First-principles data

monoclinic ordered In₀.₂₅Ga₀.₂₅Al₀.₅Sb (Pm) by GGA-PBE → volume 31.6 Å³ per atom
Cs2SnBr3I3 (R3m), -2% biaxial strain in the (11-20) plane by r²SCAN → strain normal to the (11-20) plane 1.509 %
alpha-GaN, +1.6% biaxial strain in the (11-20) plane by DFT-LDA → theoretical band gap 1.66 eV [experimental value: unstrained GaN (P63mc): band gap 3.39 eV (bulk)]
Re3B (Cmcm), at 10 GPa by LAK → density of states within about 0.2 eV of the Fermi level 0.505 states/eV per atom
orthorhombic BiP₃Se₂Te₄ (Imm2) by r²SCAN → volume 25.9 Å³ per atom
rhombohedral ordered Mg₀.₃₇₅Hg₀.₆₂₅Se₀.₂₅Te₀.₇₅ (R3m) by DFT-LDA → energy of formation -0.43 eV per atom
trigonal ordered Ga₀.₅Al₀.₅ (P3̄m1), +2.4% biaxial strain in the (0001) plane by DFT-LDA → density of states within about 0.2 eV of the Fermi level 0.393 states/eV per atom
PtPdS₄, ultrathin sheet, -3% biaxial strain in its plane by r²SCAN → electron affinity 5.18 eV
rhombohedral Ga₄Al₃P₇ (R3m), R3m order with 43% unlike pairs by GGA-PBE → energy of formation -0.51 eV per atom
Zr2CSi (Pmmn) by vdW-DF-cx (remark: doubtful: it includes the strain energy of another functional's geometry) → energy of formation -0.73 eV per atom
monoclinic ordered Mg₀.₂₅Zn₀.₇₅S₀.₅Se₀.₅ (Pm), +2.4% shear strain between [001] and [100] by HSE06+D3(BJ) → theoretical smallest direct gap 2.712 eV
hexagonal LaIr₃GeSi (P6₃/mmc) by GGA-PBE → density of states within about 0.4 eV of the Fermi level 0.301 states/eV per atom, energy relative to the P6/mmm order 19.49 meV/atom
wurtzite InP (P6₃mc) by GFN1-xTB (tight binding) → shear modulus (Hill average) 25.53 GPa, Young's modulus (Hill average) 68.04 GPa, elastic constant C11 103.5 GPa, elastic constant C12 52.02 GPa, elastic constant C13 43.26 GPa, elastic constant C33 126.8 GPa [experimental value: InP (F-43m): shear modulus 34.3 GPa (isotropic average of measured elastic constants); InP (zincblende, F-43m): Young's modulus 92 GPa (single crystal, 300 K, any direction within (111) plane, derived from measured elastic constants, ultrasound velocity)]
trigonal Se (P3221), -1% biaxial strain in the (0001) plane by DFT-LDA → volume 22.5 Å³ per atom [experimental value: unstrained Se (P3121): volume 26.10 Å³/atom (diffraction)]
cubic Na₃SbO₃ (I4̄3m) by SevenNet-l3i5 (machine-learned potential) → energy of formation -1.57 eV per atom
tetragonal Ba₂AlTaO₆ (P4/mmm), +5.4% shear strain between [100] and [001] by TPSS → theoretical band gap 1.01 eV
hexagonal MoReS₄ (P6̄m2), on the lattice of MoReSe4 by GGA-PBEsol → density of states within about 0.2 eV of the Fermi level 0.448 states/eV per atom, spin polarisation near the Fermi level 6.99 %, largest spin moment on one atom 0.310 μB
Ti2Pt3Se10 (P-3m1), -0.5% biaxial strain in the (11-20) plane by PBE+D3(BJ) → volume 20.4 Å³ per atom
HfNb2GeO8 (Cm) by r²SCAN → theoretical smallest direct gap 1.991 eV
monoclinic B₂NAs (Pm) by r²SCAN → mean distance from the N site to its 4 nearest neighbours 1.762 Å
monoclinic ordered W₀.₃₇₅Mo₀.₆₂₅N (C2/m) by PET-OMAD-S (machine-learned potential) → lowest optical phonon at the zone centre (negative if imaginary) -157.6 cm⁻¹
Ge₃Si₃P₄As₂, ultrathin sheet by GGA-PBEsol → theoretical smallest direct gap 1.762 eV
TaNBr, ultrathin sheet by RPBE → theoretical band gap 0.00 eV
tetragonal Sr₂AlNbO₆ (P4/mmm), +0.8% biaxial strain in the (001) plane by PBE0@PBE → theoretical smallest direct gap 3.761 eV
tetragonal ordered Cd₀.₂₅Zn₀.₇₅Se₀.₅Te₀.₅ (P4̄m2) by HSE06@PBE → theoretical smallest direct gap 1.497 eV
rhombohedral MgZn₅O₆ (R3) by PBEsol+D3(BJ) → hole mass (harmonic mean over directions) 0.604 m_e
tetragonal BaSnHf₂O₆ (I4̄2m) by GGA-PBE → volume 14.4 Å³ per atom
orthorhombic InGaAlAs₃ (Fdd2) by revTPSS (remark: doubtful: it includes the strain energy of another functional's geometry) → energy relative to the Cm order 3.741 meV/atom
PbGe3SeSTe2 (Pm) by GLLB-SC → theoretical smallest direct gap 0.963 eV
InScSeTe₂, ultrathin sheet by GGA-PBE → electron affinity 5.11 eV
cubic CeYAl₄ (F4̄3m) by GGA-PBE → density 4.502 g/cm³, mean distance to the nearest neighbour 2.954 Å, lattice constant a 7.922 Å, mean distance from the Ce site to its 16 nearest neighbours 3.320 Å
HfZrTiN3 (P3m1), +1.6% uniaxial strain along [11-20] by PET-OMat-S (machine-learned potential) → energy relative to the unstrained cell 2.880 meV/atom, uniaxial stress, positive in tension 5.127 GPa